Simulation summary

compound; symmetry; case; functional; remark; result; expt.
ordered VW0.5Mo0.5; Fm-3m; P = 1.5 GPa; HSE06 hybrid DFT; -; volume 14 Å³ per atom; -
K2Li4BiAs; Pmm2; -; PET-MAD-S 1.6 (machine-learned potential); -; E_f -0.7 eV/atom; -
NaPrSe2; R-3m; -; GAM; -; volume 30 Å³ per atom; -
ordered Ge0.25Si0.75; P2/m; -; r2SCAN meta-GGA; without LO-TO splitting; maximum zone-center phonon frequency (no LO-TO splitting) 503 cm-1; Ge0.25Si0.75 (diamond-type random alloy, Fd-3m): highest zone-centre phonon = 502 cm⁻¹ (film, 300 K, Raman scattering)
Ba2CuO2F; R-3m; (0001)-plane biaxial strain: +2%; GGA-PBEsol; without LO-TO splitting; maximum zone-center phonon frequency (no LO-TO splitting) 639 cm-1; -
TiNiSb; P4/nmm; -; HSE06 hybrid DFT; -; E_f -0.5 eV/atom; -
Nb6Cu3Ag; Amm2; -; PET-OMat-S (machine-learned potential); without LO-TO splitting; maximum zone-center phonon frequency (no LO-TO splitting) 239 cm-1; -
CoBa2I6; C2/m; -; PBEsol+SOC; -; total magnetic moment per atom 0.3 μ_B/atom; -
Co2Fe3; C2/m; +2.4% (001) biaxial strain, out-of-plane dimension fixed; r2SCAN meta-GGA; -; lowest zone-center optical phonon frequency (negative if imaginary) 158.1 cm-1; -
MgYAg2; Fm-3m; -; SCAN+rVV10; -; "density of states within about 0.2 eV of the Fermi energy 0.624 states/eV per atom; average Fermi velocity 5.851 10⁵ m/s"; -
Sr5In; R32; -; r2SCAN meta-GGA; -; calculated E_gap 0.0 eV; -
CoNi2; I4/mmm; (001)-plane biaxial strain: -0.5%; GGA-PBEsol; without LO-TO splitting; maximum zone-center phonon frequency (no LO-TO splitting) 291 cm-1; -